Calculated properties

Crystal; Symmetry; Case; observed; Theory; Remark; Result
Sc3RuCo2Ga3; P-62m; -; -; SevenNet-l3i5 (machine-learned potential); -; "elastic tensor component C44 25.05 GPa; Poisson's ratio (Voigt–Reuss–Hill average) 0.419; longitudinal wave speed c_L in a polycrystal 4.943 km s⁻¹; S-wave velocity of the polycrystalline material 1.846 km s⁻¹; θ_D from elastic constants 248.9 K"
Pb4Sn3S6Se; Cm; -; -; r²SCAN; -; volume per atom 26.5 Å^3/atom
3R-YCuO2; -; +3% biaxial strain in the (0001) plane; unstrained YCuO2 (phase not stated): optical gap 3.5 eV; LAK; -; calculated E_g 2.91 eV
CH3SnNO; Pnma; -; -; rVV10; -; hole conductivity effective mass (directional harmonic mean) 3.154 m0
RbAmO2F2; R-3m; +2.25% biaxial strain in the (11-20) plane, other dimensions held; -; GGA-PBEsol; -; magnetization M 0.67 Bohr magnetons per atom
W2Mo2CrN5; P3m1; at 15 GPa; -; r²SCAN; -; volume per atom 9.4 Å^3/atom
Ni5GaSe2; I4/mmm; -; -; rVV10; -; volume per atom 15.2 Å^3/atom
CuCoP2O7; C2; at 4 GPa; -; GGA-PBEsol; -; highest spin moment of any atom 2.781 μB
HfZrRu2N4; P3m1; -; -; PET-OMat-S (machine-learned potential); doubtful: it includes the strain energy of another functional's geometry; ΔH_f -0.60 eV/atom
cubic perovskite RbHgF3; -; -; volume 17.86 Å³/atom (diffraction); SevenNet-0 (machine-learned potential); -; volume per atom 19.9 Å^3/atom
Y3ScGa4O12; Pm; -; -; r²SCAN; -; average electron effective mass 0.52 m0
MgVO3; Cmcm; +0.8% biaxial strain in the (100) plane; -; mBJ; -; magnetization M 0.20 Bohr magnetons per atom